{"compound": "SrGaAlS₄", "space_group": "P4/nbm", "method": "r2SCAN", "ρ [g/cm³]": 3.115, "average nearest-neighbor distance [Å]": 2.390, "lattice parameter along the a axis [Å]": 7.485, "lattice parameter c [Å]": 5.947, "⟨d⟩ from the S site to its 2 NNs [Å]": 2.276}
{"compound": "L12 Pd₃Sn", "system": "biaxial ε_∥ = -1.5%, (111) plane", "method": "PBEsol", "remark": "without LO-TO splitting", "ω_max(Γ) [cm-1]": 223}
{"compound": "As₂S₂Se", "space_group": "R-3m", "method": "PET-MAD-S 1.6+D3(BJ) (machine-learned potential)", "remark": "without LO-TO splitting", "ω_max(Γ) [cm-1]": 321}
{"compound": "Au6Bi3Te2Se", "space_group": "Cm", "method": "PBEsol", "density of states N(E) averaged over approximately E_F ± 0.4 eV [states/eV per atom]": 0.410, "Hill-averaged shear modulus G_H [GPa]": 20.81, "modulus of elasticity (Hill average) [GPa]": 57.57, "polycrystalline Poisson's ratio ν (Hill average)": 0.383, "speed of sound (longitudinal, polycrystalline) [km s⁻¹]": 2.963, "polycrystalline shear wave velocity [km s⁻¹]": 1.291}
{"compound": "Ti₃Mo₂Zr₃C₈", "space_group": "P3m1", "method": "PBEsol", "E_form [eV per atom]": 0.0}
{"compound": "K₃RbAu₂Sb₂", "space_group": "Pm", "method": "HISS", "theoretical minimum direct energy gap [eV]": 1.651, "harmonic average of the effective mass of holes over crystal directions [m0]": 1.183}
{"compound": "NbWSnP", "space_group": "Imm2", "method": "PBEsol", "lowest optical-branch frequency at the BZ center (negative for an imaginary mode) [cm-1]": 124.3, "total EPC strength λ": 0.179, "electron mean free path at 300 K [nm]": 13.31}
{"compound": "AlInSi₂O₇", "space_group": "C2", "method": "PBEsol", "K_0 [GPa]": 173}
{"compound": "BeZn₂PbTe₄", "space_group": "P-42m", "method": "PET-OMat-S (machine-learned potential)", "lowest optical-branch frequency at the BZ center (negative for an imaginary mode) [cm-1]": 37.08}
{"compound": "Mg3P2", "space_group": "P-3m1", "method": "LDA", "remark": "without LO-TO splitting", "ω_max(Γ) [cm-1]": 349}
{"compound": "K₂HgSnSe₄", "space_group": "I-42m", "system": "biaxial ε_∥ = -3%, (001) plane", "method": "PET-MAD-S 1.6 (machine-learned potential)", "V/N [A^3/atom]": 28, "measured": "unstrained K2HgSnSe4 (I-42m): volume 28.27 Å³/atom (diffraction)"}
{"compound": "Al3PAsSb", "space_group": "C2221", "method": "PET-OMat-S+D3(BJ) (machine-learned potential)", "E_form [eV per atom]": -0.3}
{"compound": "CaPbF6", "space_group": "Fm-3m", "method": "SCAN+rVV10", "V/N [A^3/atom]": 20}
{"compound": "CaRuO₄", "space_group": "I4₁/a", "system": "biaxial ε_∥ = -0.5%, (001) plane", "method": "r²SCAN+rVV10", "V/N [A^3/atom]": 13}
{"compound": "TiMoS3Se", "space_group": "P3m1", "system": "+2.25% uniaxial strain along [11-20]", "method": "r²SCAN+D3(BJ)", "V/N [A^3/atom]": 19}
{"compound": "K₃Cu₃P₂", "space_group": "R-3m", "method": "LDA", "V/N [A^3/atom]": 21, "measured": "volume 23.53 Å³/atom (diffraction)"}
{"compound": "CdHg3Se3Te", "space_group": "R3m", "method": "PET-MAD-S 1.6 (machine-learned potential)", "K_0 [GPa]": 44}
{"compound": "SrNiZnGa", "space_group": "R3m", "method": "revTPSS", "density of states N(E) averaged over approximately E_F ± 0.2 eV [states/eV per atom]": 0.558, "mean Fermi velocity ⟨v_F⟩ [10⁵ m/s]": 4.466}
{"compound": "MgZnO2", "space_group": "I41/amd", "method": "OFR2", "theoretical minimum direct energy gap [eV]": 3.241, "measured": "MgZnO2 (alloy, P63mc): band gap 4.5 eV (film)"}
{"compound": "InAlPSb", "space_group": "P-4m2", "method": "r2SCAN", "theoretical band gap E_g [eV]": 0.5}
{"compound": "KMg₄P₃", "space_group": "P4/mmm", "method": "r2SCAN", "V/N [A^3/atom]": 24}
{"compound": "ordered Hg₀.₂₅Zn₀.₇₅S", "space_group": "Cm", "system": "pressurized to 1.5 GPa", "method": "r2SCAN", "remark": "without LO-TO splitting", "ω_max(Γ) [cm-1]": 342}
{"compound": "Mg₄Zn₄S₇Se", "space_group": "P3m1", "method": "r²SCAN+SOC", "V/N [A^3/atom]": 22}
{"compound": "LaTiSi", "space_group": "P4/nmm", "method": "PET-OMAD-S (machine-learned potential)", "lowest optical-branch frequency at the BZ center (negative for an imaginary mode) [cm-1]": 58.91}
{"compound": "Pb3SnSeTe3", "space_group": "P4/mmm", "method": "LDA", "remark": "doubtful: it includes the strain energy of another functional's geometry", "E_form [eV per atom]": -0.3}
{"compound": "InAl₂PAs₂", "space_group": "I-4m2", "method": "HSE06", "theoretical minimum direct energy gap [eV]": 2.030}
{"compound": "CaCd₂Zn₂Te₅", "space_group": "R3m", "system": "uniaxial [0001] strain of -0.75%", "method": "r2SCAN", "lowest optical-branch frequency at the BZ center (negative for an imaginary mode) [cm-1]": 10.90}
{"compound": "Sc₂NaCuO₄", "space_group": "R-3m", "system": "1/1 superlattice", "method": "r2SCAN", "average electron effective mass [m0]": 0.99}
{"compound": "InBNAs", "space_group": "Amm2", "method": "r²SCAN+D3(BJ)", "theoretical minimum direct energy gap [eV]": 1.284}
{"compound": "Pt₂CuAl", "space_group": "I4/mmm", "method": "PBEsol", "lowest optical-branch frequency at the BZ center (negative for an imaginary mode) [cm-1]": 95.72}
{"compound": "K₂MgH₃F", "space_group": "Immm", "system": "pressurized to 3 GPa", "method": "PBEsol", "lowest optical-branch frequency at the BZ center (negative for an imaginary mode) [cm-1]": 119.9, "mean electronic dielectric constant ε_∞": 2.913, "directionally averaged long-wavelength refractive index": 1.707}
{"compound": "HgSn4S5", "space_group": "R-3m", "method": "LDA", "remark": "doubtful: it includes the strain energy of another functional's geometry", "E_form [eV per atom]": -0.4}